DFT results

Sn4VTaNb2Sb4 [I4mm] by PET-OMat-S (machine-learned potential) → volume 21.9 A^3/atom
Y-Ga compound Y2Ga3 [Cmcm] by r2SCAN → volume 22.1 A^3/atom
indium gallium phosphide (In2Ga3P5) [Imm2], (100)-plane biaxial strain: +1.6% by r2SCAN → volume 22.8 A^3/atom
V2WS2Se4 [Cm] by rev-vdW-DF2 → volume 19.0 A^3/atom
FeCo4Pd2Pt3 [Pmm2], at 15 GPa by EAM (force field) → volume 12.2 A^3/atom
Mg6Ca3Sb2PAs3 [P31m] by PET-MAD-S 1.6 (machine-learned potential) → volume 24.7 A^3/atom
Ti-Fe-Ni-Al compound TiFeNiAl [F-43m] by WC → volume 12.1 A^3/atom
Ni-Ta-Nb-W compound NiTaNb2W4 [C2/m] by PBEsol → volume 15.7 A^3/atom
tungsten aluminum oxide (WAlO4) [Cmmm], uniaxial strain ε = -1.5% along [010] by PET-OMAD-S (machine-learned potential) → volume 9.8 A^3/atom [measured: unstrained WAlO4 (C2/m): volume 9.78 Å³/atom (diffraction)]
silver gold gallium antimonide (Ag2Au6GaSb) [C2] by PBEsol → volume 17.6 A^3/atom
Pb2CdS2Se [Immm] by PBEsol → volume 24.5 A^3/atom
HfBaSb2O8 [C2/m] by PBEsol → volume 16.8 A^3/atom
BaEr2NiO5 [Immm] by r2SCAN → volume 13.5 A^3/atom [measured: volume 13.44 Å³/atom (diffraction)]
barium tungsten oxide (Ba3WO6) [Fm-3m], at p = 15 GPa by HSE06 → volume 15.5 A^3/atom
Mg-Co-Sn compound Mg2CoSn [P63/mmc], (0001)-plane biaxial strain: -0.5% by PBEsol → volume 17.7 A^3/atom
Y-Fe-In compound YFeIn5 [P4/mmm] by PET-OMat-S (machine-learned potential) (remark: not the ground state) → volume 23.1 A^3/atom